formula & space group & case & functional & remark & result & lab value \\
\hline
lithium metaphosphate & Pbcn & - & HSE06 & - & V/N 11.3 Å3/atom & LiPO3 (P21/c): volume 11.91 Å³/atom (diffraction) \\
Na$_{5}$Fe$_{3}$O$_{8}$ & C2/m & - & r2SCAN & - & V/N 10.6 Å3/atom & - \\
SrAuSi$_{3}$ & I4mm & - & PBE & - & V/N 19.7 Å3/atom & - \\
LiLuO$_{2}$ & P2$_{1}$/m & - & HSE06 & - & formation energy from the elements -2.93 eV per atom & - \\
GeNb$_{2}$O$_{6}$ & Cc & - & r2SCAN & - & formation energy from the elements -2.53 eV per atom & - \\
Ni(OH)2 & Pmn21 & - & r2SCAN & - & max. AM spin splitting 0.39 eV; mean altermagnetic spin-splitting energy ⟨ΔE⟩ 0.060 eV; altermagnetic (AM) stabilisation energy ΔE = min(E$_{non}$-AM) − min(E$_{AM}$) 7.3 meV per magnetic atom & - \\
AgMnTeO$_{6}$ & C2 & - & PBE & - & V/N 12.4 Å3/atom & - \\
AlSbTe & Ima2 & - & r2SCANh & - & formation energy from the elements -0.38 eV per atom & - \\
NaV2O4 & Cmcm & - & r2SCAN & - & formation energy from the elements -2.53 eV per atom & - \\
TaMoN$_{2}$ & P6$_{3}$/mmc & - & PBE & - & V/N 10.5 Å3/atom & - \\
KCo$_{2}$O$_{4}$ & P2$_{1}$/m & double counting: following, kelvin: 600 & PBEsol+DMFT at 600 K, paramagnetic & - & maximum persistent local moment μ$_{loc}$ (one Cartesian component, paramagnetic DMFT) 1.0 μB; largest equal-time local moment along one axis in DMFT 1.54 μB & - \\
Rb$_{2}$Ag$_{2}$SiTe$_{4}$ & Ibam & - & r2SCAN+rVV10 & - & lowest zone-center optical phonon frequency 20 cm-1; maximum zone-center phonon frequency with LO-TO splitting 369 cm-1 & - \\
Co3Fe2F15 & P-1 & - & r2SCAN+U & - & magnetic moment per atom 0.00 μB per atom & - \\
Sc$_{2}$TiB$_{5}$C & Amm2 & - & r2SCAN+rVV10 & - & bulk elastic modulus 229 GPa & - \\
Sr$_{3}$Sm$_{2}$Zr$_{4}$F$_{28}$ & I$\bar{4}$2m & - & PBE0 & 4f levels left out & computed minimum direct band gap 9.26 eV & - \\
Lu$_{2}$Os$_{3}$Ir & P6$_{3}$/mmc & - & r2SCAN & - & bulk elastic modulus 235 GPa & - \\
NbNi$_{2}$ & Fd$\bar{3}$m & - & r2SCAN & - & V/N 12.8 Å3/atom & - \\
Ba$_{2}$NiTeO$_{6}$ & R$\bar{3}$m & - & r2SCAN+U & - & density ρ 6.61 g/cm3; ΔE vs. competing phases -50 meV atom⁻¹ & - \\
LuCoTeO$_{6}$ & P312 & - & r2SCAN & - & formation energy from the elements -2.01 eV per atom & - \\
Na$_{14}$Bi$_{5}$ & I$\bar{4}$ & - & r2SCAN & - & formation energy from the elements -0.48 eV per atom & - \\
Na$_{2}$CdO$_{2}$ & Pccn & - & r2SCAN & - & V/N 15.2 Å3/atom & - \\
Fe3Co4Ir & Im-3m & - & r2SCAN & - & density ρ 10.35 g/cm3; ΔE vs. competing phases 31 meV atom⁻¹; cohesion energy 5.14 eV per atom; total DOS at the Fermi energy 0.72 per eV per atom & - \\
Y$_{3}$BeI$_{3}$ & P$\bar{3}$1m & - & r2SCAN & - & V/N 34.3 Å3/atom & - \\
HgPtS$_{2}$ & P2$_{1}$/c & - & r2SCAN & - & formation energy from the elements -0.38 eV per atom & - \\